Calculations on Cu2ZnNiO5 (space group Cmmm) with r2SCAN+U yield a volume of 13 Å³ per atom.

Calculations on the scandium tin oxide Sc₂SnO₄ (space group No. 14) with r2SCAN+rVV10 yield a volume of 14 Å³ per atom.

With vdW-DF3-opt2, we obtain for Bi2Ge2Te2Se3 (space group P-3m1) a volume of 28 Å³ per atom.

With r2SCAN+rVV10, we obtain for HfP₂Se₇ (space group No. 69) a volume of 26 Å³ per atom.

With r2SCAN, we obtain for the tantalum molybdenum carbide Ta₃Mo₃C (space group No. 123) a volume of 15 Å³ per atom.

With r2SCAN, we obtain for ScGeO2(BO3) (space group Pnnm) a volume of 12 Å³ per atom.

Calculations on the niobium tungsten oxide NbW₃O₈ (space group No. 47) with PBEsol yield a volume of 11 Å³ per atom.

Calculations on intermetallic TaFeAl₂ (space group No. 160) with r2SCAN yield a volume of 15 Å³ per atom.

With r2SCAN+rVV10, we obtain for the molybdenum telluride Mo₈Te₃ (space group No. 12) (spin-restricted) a volume of 20 Å³ per atom.

With r2SCAN, we obtain for TaNb2C2 (space group R-3m) (no spin) a volume of 13 Å³ per atom.

Calculations on intermetallic V₃Sn (space group No. 63) with r2SCAN yield a volume of 15 Å³ per atom. Measurements on V3Sn (Pm-3n) find a volume of 15.44 Å³/atom (diffraction).

Calculations on TiSn2 (space group P4/mmm) with r2SCAN yield a volume of 22 Å³ per atom.